Computed values

Within rVV10, C8H20Cu2I2N4S4 [P-1, triclinic] (ε_biax = +1.5% in the (010) plane) (remark: doubtful: the cell isn't fully relaxed) is found to have a mean atomic volume of 12.4 Å³ per atom. Experiment gives unstrained C8H20Cu2I2N4S4 (P-1) a volume of 12.75 Å³/atom (296 K, diffraction).
cyclohexaselenium (elemental selenium) (pressurized to 4.5 GPa) was studied in HSE06+D3 (remark: doubtful: two programs disagree under rev-vdW-DF2), where its computed min. direct gap equals 1.925 eV. Experimentally, Se (P3221) at ambient pressure has a smallest direct gap of 1.95 eV (at an unstated temperature).
carbon diselenide (CSe2) [Cmce, orthorhombic] was studied in SOGGA11 (remark: doubtful: it includes the strain energy of another functional's geometry), where its enthalpy of formation equals 0.86 eV/atom.
Within HSE06+D3, C5FeO5 [C2/c, monoclinic] (ε_biax = -2% in the (001) plane) is found to have a computed min. direct gap of 4.943 eV, a strain energy per atom of 1.176 meV/atom and an average of the two in-plane principal stresses (tension taken as positive) of -0.334 GPa.
Within WC, SnPbMg2Se2Te2 [P3m1] (-3% biaxial strain in the (0001) plane) is found to have a computed min. direct gap of 1.647 eV.
RbKZrCl6 [I-4, tetragonal] was studied in r2SCAN meta-GGA, where its mean atomic volume equals 29.3 Å³ per atom.
Within EAM (force field), Ti4W5 [I4/mmm, tetragonal] (uniaxially strained by +2.4% along [100]) is found to have a strain energy per atom of 3.274 meV/atom and a σ_uniaxial (tensile > 0) of 2.502 GPa.
Y3PtLi2 [P-3m1, trigonal] was studied in vdW-DF, where its electronic DOS in a window of about ±0.2 eV centered on the Fermi energy equals 0.648 states/eV per atom.
Within r2SCAN-L, Mg4Pt3In [P4/mmm, tetragonal] is found to have an electronic DOS in a window of about ±0.2 eV centered on the Fermi energy of 0.312 states/eV per atom.
GST-124 (GeSb2Te4) [R3m, rhombohedral] (+0.75% shear, axes [1-100] and [0001]) was studied in rev-vdW-DF2, where its strain energy per atom equals 0.073 meV/atom and its shearing stress equals 0.094 GPa.
Within DFT (PBEsol), TiCu3 [Pm-3m, cubic] (fixed TiPd3 cell) (remark: doubtful) is found to have an elastic tensor component C11 of 87.72 GPa.
Within HSE06 hybrid DFT, strontium molybdate(VI) (SrMoO4) [I41/amd, tetragonal] is found to have an elastic tensor component C33 of 144.2 GPa, an elastic tensor component C44 of 23.40 GPa, a ν_VRH of 0.336, an aggregate compressional wave velocity V_P of 4.824 km s⁻¹, a polycrystalline shear wave velocity of 2.399 km s⁻¹ and a Debye temperature from elastic constants of 312.4 K. When SrMoO4 (I41/a) is measured, the Poisson's ratio is 0.3, the longitudinal speed of sound is 5.106 km/s (298 K, Hill average from single-crystal elastic constants, ultrasonic pulse) and the transverse speed of sound is 2.83 km/s (298 K, Hill average from single-crystal elastic constants, ultrasonic pulse). When SrMoO4 (scheelite, I41/a) is measured, the Debye temperature is 252 K (from elastic constants).
Within r2SCAN+D3(BJ), CH3F2NOS [P-1, triclinic] (pressurized to 1 GPa) (remark: doubtful: two programs disagree under rVV10) is found to have a hole effective mass m_h* harmonically averaged over directions of 5.596 mₑ.
LiIn2GaI4 [P2/m, monoclinic] was studied in DFT (PBEsol), where its G_Hill equals 8.77 GPa, its modulus of elasticity (Hill average) equals 22.86 GPa, its ν_VRH equals 0.303, its aggregate compressional wave velocity V_P equals 2.512 km s⁻¹ and its polycrystalline shear wave velocity equals 1.336 km s⁻¹.
Within r2SCAN meta-GGA, Y4Li2InGa [R-3m, rhombohedral] is found to have an enthalpy of formation of -0.40 eV/atom.
Within DFT (PBEsol), Mg7Ga [P-6m2, hexagonal] (fixed Mg7Sn cell) is found to have a bulk modulus B_0 of 33 GPa.